How well do first-principles methods describe PdC10N2H10Cl4 (C2/m)?

Volume. Measurements give 11.72 Å³/atom (298 K, diffraction). Calculations give 11.25 Å³/atom with r2SCAN+rVV10.